Calculated properties

Q: What does DFT-LDA give for MgZnO2 (space group P-4m2) (-1% biaxial strain in the (001) plane)?
A: The unit-cell edge length a is 3.184 Å, the lattice parameter c is 4.499 Å, the ρ_calc is 4.430 g cm⁻³, the mean nearest-neighbour (NN) spacing is 1.946 Å, the shortest Zn nearest-neighbour distance is 1.955 Å and the maximum first-shell Zn–neighbour separation r_max is 1.955 Å.

Task: estimate the DFT (PBE) result for SiGe7 (space group Pmm2).
Answer: cell volume per atom 23.6 Å3/atom

Task: estimate the DFT (PBEsol) result for Zr2NO (space group R-3m).
Answer: average DOS within approximately ±0.2 eV of the Fermi level 0.385 states/eV per atom and average Fermi velocity 7.175 10⁵ m/s

Q: What does MACE-MPA-0 (machine-learned potential) give for Mg4CdZnAs4 (space group Pm)?
A: The cell volume per atom is 21.8 Å3/atom.

Q: What does PET-MAD-S 1.6+D3(BJ) (machine-learned potential) give for Co2GeSi (space group P21) (+2.4% strain applied along the [001] axis) (remark: without LO-TO splitting)?
A: The highest Γ-point phonon frequency is 426 cm^-1.

Q: What does SevenNet-l3i5 (machine-learned potential) give for Zn2Mg5O7 (space group I4/mmm)?
A: The formation energy per atom is -2.30 eV atom⁻¹.

Task: estimate the DFT (PBEsol) result for GeSi9 (space group I-4).
Answer: formation energy per atom 0.00 eV atom⁻¹

Q: What does r2SCAN meta-GGA give for Nb5ZrN6 (space group Cmmm) (under an applied pressure of 3 GPa)?
A: The calculated bandgap energy is 0.00 eV.

Task: estimate the DFT-LDA result for ZrTiO4 (space group Pc) (-2.4% biaxial strain in the (010) plane).
Answer: hole eff. mass (directional harmonic avg.) 2.050 m₀, E_strained − E_unstrained 12.78 meV atom⁻¹ and mean in-plane normal stress in the tension-positive convention -7.834 GPa

Q: What does vdW-DF-C09 give for CsCl-type RhIn (space group Pm-3m)?
A: The cell volume per atom is 16.6 Å3/atom.
In experiments on it, the volume is 16.32 Å³/atom (diffraction).

Task: estimate the PET-OMAD-S (machine-learned potential) result for WSiC2 (space group R3m).
Answer: minimum optical phonon frequency ω_min at the Γ point (imaginary modes negative) 134.9 cm^-1

Q: What does DFT (PBEsol) give for HfGeSi2O8 (space group Imm2) (-2% biaxial strain in the (001) plane)?
A: The hole eff. mass (directional harmonic avg.) is 1.484 m₀, the E_strained − E_unstrained is 10.59 meV atom⁻¹ and the mean in-plane normal stress in the tension-positive convention is -8.903 GPa.

Q: What does GFN1-xTB (tight binding) give for titanium(IV) oxide (space group P3221)?
A: The cell volume per atom is 17.0 Å3/atom.
Experiment gives TiO2 (P42/mnm) a volume of 10.38 Å³/atom (diffraction).

Task: estimate the HSE06@PBE result for GaMg2AgSe4 (space group Pmn21) ((010) biaxial strain, ε = +2.4%).
Answer: calculated min. direct gap 2.286 eV

Q: What does DFT (PBEsol) give for SnSi2Ge3 (space group P3m1)?
A: The unit-cell edge length a is 4.055 Å, the lattice parameter c is 9.969 Å, the ρ_calc is 4.595 g cm⁻³, the mean nearest-neighbour (NN) spacing is 2.437 Å, the shortest Sn nearest-neighbour distance is 2.555 Å and the maximum first-shell Sn–neighbour separation r_max is 2.638 Å.

Task: estimate the DFT (PBE) result for Ti2ZrPb3O9 (space group Cmm2).
Answer: calculated bandgap energy 2.22 eV

Task: estimate the SevenNet-l3i5 (machine-learned potential) result for TaLaO2S2 (space group R-3m).
Answer: minimum optical phonon frequency ω_min at the Γ point (imaginary modes negative) -119.0 cm^-1

Q: What does r2SCAN meta-GGA give for Sn3SiO8 (space group C2/m) (+1% equibiaxial strain in (001), other strain components zero)?
A: The mean nearest-neighbour (NN) spacing is 1.912 Å, the shortest Sn nearest-neighbour distance is 2.011 Å and the maximum first-shell Sn–neighbour separation r_max is 2.114 Å.

Task: estimate the DFT (PBE) result for wurtzite MgTe (space group P63mc) (+3% biaxial strain in the (10-10) plane) (remark: without LO-TO splitting).
Answer: highest Γ-point phonon frequency 247 cm^-1

Q: What does DFT (PBEsol) give for FeNi (space group C2/m) (+1.5% equibiaxial strain in (001), other strain components zero)?
A: The magnetization M is 1.61 μ_B/atom.
As measured, unstrained Fe0.5Ni0.5 (alloy, Fm-3m) has a saturation moment per atom of 1.65 μB (magnetisation).

Task: estimate the r2SCAN meta-GGA result for In4Al2N4AsP (space group Cm) (+3% uniaxial strain along [010]).
Answer: cell volume per atom 17.4 Å3/atom

Task: estimate the r2SCAN meta-GGA result for Pt5Pd (space group P-6m2).
Answer: average DOS within approximately ±0.2 eV of the Fermi level 1.773 states/eV per atom

Task: estimate the rev-vdW-DF2 result for CaHfAg2Sn4 (space group P4/mmm) (remark: doubtful).
Answer: average DOS within approximately ±0.2 eV of the Fermi level 0.446 states/eV per atom

Task: estimate the SevenNet-0 (machine-learned potential) result for Mg6O4SeS (space group P-3m1).
Answer: cell volume per atom 12.6 Å3/atom

Task: estimate the DFT (PBE) result for CdZnO2 (space group Pmc21) (+0.5% uniaxial strain along [100]).
Answer: maximum first-shell Cd–neighbour separation r_max 2.255 Å and ⟨ε⊥⟩ -0.176 %

Q: What does PET-OMat-S (machine-learned potential) give for Ru5CoSi2Ge (space group Amm2) (remark: without LO-TO splitting)?
A: The highest Γ-point phonon frequency is 441 cm^-1.

Task: estimate the PET-OMAD-S (machine-learned potential) result for GaIn3P4 (space group P-43m) (lattice fixed to that of In3GaAs4).
Answer: modulus of rigidity (Hill average) 31.24 GPa, VRH-averaged elastic modulus E 74.42 GPa, c11 70.64 GPa, c12 24.92 GPa, c44 38.51 GPa and Poisson's ratio (Voigt–Reuss–Hill average) 0.191

Task: estimate the DFT (PBE) result for Pb2Au6NiK4 (space group R-3m).
Answer: formation energy per atom -0.21 eV atom⁻¹

Q: What does DFT (PBE) give for RbH2PO4 (space group I-42d)?
A: The cell volume per atom is 13.7 Å3/atom.
Measurements on RbH2PO4 (Fdd2) find a volume of 13.04 Å³/atom (diffraction).

Task: estimate the DFT-LDA result for In (space group I41/amd).
Answer: cell volume per atom 25.6 Å3/atom
In the lab, In (I4/mmm) shows a volume of 26.14 Å³/atom (diffraction).

Task: estimate the DFT (PBEsol) result for wurtzite GaP (space group P63mc) (+1.5% uniaxial strain along [1-100], other dimensions held).
Answer: average electron effective mass 0.17 m₀
When GaP (F-43m) is measured, the electron mass is 0.25 m_e (n-type, cyclotron mass, B along [100], pulsed-field cyclotron resonance).

Task: estimate the MACE-MPA-0 (machine-learned potential) result for Y2Ga3N5 (space group I4/mmm).
Answer: formation energy per atom -0.60 eV atom⁻¹